{"compound": "AgCu₂PSe₄", "space_group": "No. 121", "method": "r2SCAN, harmonic", "lowest zone-centre optical mode frequency calculated with r2SCAN (negative if imaginary) [cm⁻¹]": 21, "highest Γ-point phonon frequency without LO-TO splitting (r2SCAN) [cm⁻¹]": 365, "lowest r2SCAN vibrational frequency among modes that double the unit cell (negative for an imaginary mode) [cm⁻¹]": 32, "frequency of the most unstable phonon mode from r2SCAN (negative, or 0 if all modes are stable) [cm⁻¹]": 0, "r²SCAN maximum phonon frequency ω_max [cm⁻¹]": 384, "avg. phonon freq. (DFT, r2SCAN) [cm⁻¹]": 153}
{"compound": "Y5Ge3", "space_group": "P63/mcm", "method": "r2SCAN, harmonic", "lowest zone-centre optical mode frequency calculated with r2SCAN (negative if imaginary) [cm⁻¹]": 36, "highest Γ-point phonon frequency without LO-TO splitting (r2SCAN) [cm⁻¹]": 211, "lowest r2SCAN vibrational frequency among modes that double the unit cell (negative for an imaginary mode) [cm⁻¹]": 43, "frequency of the most unstable phonon mode from r2SCAN (negative, or 0 if all modes are stable) [cm⁻¹]": 0, "r²SCAN maximum phonon frequency ω_max [cm⁻¹]": 215, "avg. phonon freq. (DFT, r2SCAN) [cm⁻¹]": 135}
{"compound": "CaCdSe₄Zn₂", "space_group": "No. 121", "method": "r2SCAN+rVV10, harmonic", "lowest zone-centre optical mode frequency calculated with r2SCAN (negative if imaginary) [cm⁻¹]": 52, "highest Γ-point phonon frequency without LO-TO splitting (r2SCAN) [cm⁻¹]": 254, "lowest r2SCAN vibrational frequency among modes that double the unit cell (negative for an imaginary mode) [cm⁻¹]": 28, "frequency of the most unstable phonon mode from r2SCAN (negative, or 0 if all modes are stable) [cm⁻¹]": 0, "r²SCAN maximum phonon frequency ω_max [cm⁻¹]": 273, "avg. phonon freq. (DFT, r2SCAN) [cm⁻¹]": 142}
{"compound": "Ti2NiSi2", "space_group": "Immm", "method": "r2SCAN, harmonic", "lowest zone-centre optical mode frequency calculated with r2SCAN (negative if imaginary) [cm⁻¹]": 155, "highest Γ-point phonon frequency without LO-TO splitting (r2SCAN) [cm⁻¹]": 487, "lowest r2SCAN vibrational frequency among modes that double the unit cell (negative for an imaginary mode) [cm⁻¹]": 109, "frequency of the most unstable phonon mode from r2SCAN (negative, or 0 if all modes are stable) [cm⁻¹]": 0, "r²SCAN maximum phonon frequency ω_max [cm⁻¹]": 492, "avg. phonon freq. (DFT, r2SCAN) [cm⁻¹]": 272}
{"compound": "B₃InO₆", "space_group": "No. 5", "method": "r2SCAN, harmonic", "lowest zone-centre optical mode frequency calculated with r2SCAN (negative if imaginary) [cm⁻¹]": 138, "highest Γ-point phonon frequency without LO-TO splitting (r2SCAN) [cm⁻¹]": 1527, "lowest r2SCAN vibrational frequency among modes that double the unit cell (negative for an imaginary mode) [cm⁻¹]": 15, "frequency of the most unstable phonon mode from r2SCAN (negative, or 0 if all modes are stable) [cm⁻¹]": 0, "r²SCAN maximum phonon frequency ω_max [cm⁻¹]": 1576, "avg. phonon freq. (DFT, r2SCAN) [cm⁻¹]": 622}
{"compound": "Hf₃O₈Sn", "space_group": "No. 3", "method": "r2SCAN, harmonic", "lowest zone-centre optical mode frequency calculated with r2SCAN (negative if imaginary) [cm⁻¹]": 109, "highest Γ-point phonon frequency without LO-TO splitting (r2SCAN) [cm⁻¹]": 774, "lowest r2SCAN vibrational frequency among modes that double the unit cell (negative for an imaginary mode) [cm⁻¹]": 62, "frequency of the most unstable phonon mode from r2SCAN (negative, or 0 if all modes are stable) [cm⁻¹]": 0, "r²SCAN maximum phonon frequency ω_max [cm⁻¹]": 774, "avg. phonon freq. (DFT, r2SCAN) [cm⁻¹]": 361}
{"compound": "NaPbF3", "space_group": "Pnma", "method": "r2SCAN, harmonic", "lowest zone-centre optical mode frequency calculated with r2SCAN (negative if imaginary) [cm⁻¹]": -31, "highest Γ-point phonon frequency without LO-TO splitting (r2SCAN) [cm⁻¹]": 359, "lowest r2SCAN vibrational frequency among modes that double the unit cell (negative for an imaginary mode) [cm⁻¹]": -15, "frequency of the most unstable phonon mode from r2SCAN (negative, or 0 if all modes are stable) [cm⁻¹]": -31, "r²SCAN maximum phonon frequency ω_max [cm⁻¹]": 413}
{"compound": "Ga₂In₆O₈Pt", "space_group": "No. 225", "method": "r2SCAN, harmonic", "lowest zone-centre optical mode frequency calculated with r2SCAN (negative if imaginary) [cm⁻¹]": 69, "highest Γ-point phonon frequency without LO-TO splitting (r2SCAN) [cm⁻¹]": 626, "lowest r2SCAN vibrational frequency among modes that double the unit cell (negative for an imaginary mode) [cm⁻¹]": 67, "frequency of the most unstable phonon mode from r2SCAN (negative, or 0 if all modes are stable) [cm⁻¹]": 0, "r²SCAN maximum phonon frequency ω_max [cm⁻¹]": 626, "avg. phonon freq. (DFT, r2SCAN) [cm⁻¹]": 283}
{"compound": "Ga₄MnS₈Zn", "space_group": "No. 81", "method": "harmonic phonons (r2SCAN+rVV10, with PBEsol+U's Born charges)", "lowest zone-centre optical mode frequency calculated with r2SCAN (negative if imaginary) [cm⁻¹]": 80, "highest Γ-point phonon frequency without LO-TO splitting (r2SCAN) [cm⁻¹]": 384, "lowest r2SCAN vibrational frequency among modes that double the unit cell (negative for an imaginary mode) [cm⁻¹]": 48, "frequency of the most unstable phonon mode from r2SCAN (negative, or 0 if all modes are stable) [cm⁻¹]": 0, "r²SCAN maximum phonon frequency ω_max [cm⁻¹]": 391, "avg. phonon freq. (DFT, r2SCAN) [cm⁻¹]": 228}
{"compound": "Ti3CrAl2", "space_group": "P-3m1", "method": "r2SCAN, harmonic", "lowest zone-centre optical mode frequency calculated with r2SCAN (negative if imaginary) [cm⁻¹]": 124, "highest Γ-point phonon frequency without LO-TO splitting (r2SCAN) [cm⁻¹]": 376, "lowest r2SCAN vibrational frequency among modes that double the unit cell (negative for an imaginary mode) [cm⁻¹]": 100, "frequency of the most unstable phonon mode from r2SCAN (negative, or 0 if all modes are stable) [cm⁻¹]": 0, "r²SCAN maximum phonon frequency ω_max [cm⁻¹]": 380, "avg. phonon freq. (DFT, r2SCAN) [cm⁻¹]": 244}
{"compound": "defect chalcopyrite CdIn2Te4", "space_group": "I-4", "measured": "CdIn2Te4 (I-42m): highest zone-centre phonon = 169 cm⁻¹ (infrared reflectivity)", "method": "r2SCAN+rVV10, harmonic", "lowest zone-centre optical mode frequency calculated with r2SCAN (negative if imaginary) [cm⁻¹]": 46, "highest Γ-point phonon frequency without LO-TO splitting (r2SCAN) [cm⁻¹]": 177, "lowest r2SCAN vibrational frequency among modes that double the unit cell (negative for an imaginary mode) [cm⁻¹]": 24, "frequency of the most unstable phonon mode from r2SCAN (negative, or 0 if all modes are stable) [cm⁻¹]": 0, "r²SCAN maximum phonon frequency ω_max [cm⁻¹]": 185, "avg. phonon freq. (DFT, r2SCAN) [cm⁻¹]": 105}
{"compound": "Sc₃Se₂Te₂", "space_group": "No. 12", "system": "element: Sc", "method": "r2SCAN, harmonic", "lowest zone-centre optical mode frequency calculated with r2SCAN (negative if imaginary) [cm⁻¹]": 72, "highest Γ-point phonon frequency without LO-TO splitting (r2SCAN) [cm⁻¹]": 257, "lowest r2SCAN vibrational frequency among modes that double the unit cell (negative for an imaginary mode) [cm⁻¹]": 40, "frequency of the most unstable phonon mode from r2SCAN (negative, or 0 if all modes are stable) [cm⁻¹]": 0, "r²SCAN maximum phonon frequency ω_max [cm⁻¹]": 261, "avg. phonon freq. (DFT, r2SCAN) [cm⁻¹]": 150}
{"compound": "BBaF₅", "space_group": "No. 31", "method": "r2SCAN, harmonic", "lowest zone-centre optical mode frequency calculated with r2SCAN (negative if imaginary) [cm⁻¹]": -16, "highest Γ-point phonon frequency without LO-TO splitting (r2SCAN) [cm⁻¹]": 1167, "lowest r2SCAN vibrational frequency among modes that double the unit cell (negative for an imaginary mode) [cm⁻¹]": 18, "r²SCAN maximum phonon frequency ω_max [cm⁻¹]": 1246}
{"compound": "SrY2O4", "space_group": "Pnma", "system": "element: Sr", "method": "r2SCAN, harmonic", "lowest zone-centre optical mode frequency calculated with r2SCAN (negative if imaginary) [cm⁻¹]": 71, "highest Γ-point phonon frequency without LO-TO splitting (r2SCAN) [cm⁻¹]": 617, "lowest r2SCAN vibrational frequency among modes that double the unit cell (negative for an imaginary mode) [cm⁻¹]": 45, "frequency of the most unstable phonon mode from r2SCAN (negative, or 0 if all modes are stable) [cm⁻¹]": 0, "r²SCAN maximum phonon frequency ω_max [cm⁻¹]": 628, "avg. phonon freq. (DFT, r2SCAN) [cm⁻¹]": 287}
{"compound": "Cl₂SeY₂", "space_group": "No. 166", "method": "r2SCAN+D4, harmonic", "lowest zone-centre optical mode frequency calculated with r2SCAN (negative if imaginary) [cm⁻¹]": 98, "highest Γ-point phonon frequency without LO-TO splitting (r2SCAN) [cm⁻¹]": 251, "lowest r2SCAN vibrational frequency among modes that double the unit cell (negative for an imaginary mode) [cm⁻¹]": -20, "r²SCAN maximum phonon frequency ω_max [cm⁻¹]": 260}
{"compound": "Bi₂ClLaO₄", "space_group": "No. 123", "method": "r2SCAN, harmonic", "lowest zone-centre optical mode frequency calculated with r2SCAN (negative if imaginary) [cm⁻¹]": 52, "highest Γ-point phonon frequency without LO-TO splitting (r2SCAN) [cm⁻¹]": 517, "lowest r2SCAN vibrational frequency among modes that double the unit cell (negative for an imaginary mode) [cm⁻¹]": 15, "frequency of the most unstable phonon mode from r2SCAN (negative, or 0 if all modes are stable) [cm⁻¹]": 0, "r²SCAN maximum phonon frequency ω_max [cm⁻¹]": 551, "avg. phonon freq. (DFT, r2SCAN) [cm⁻¹]": 242}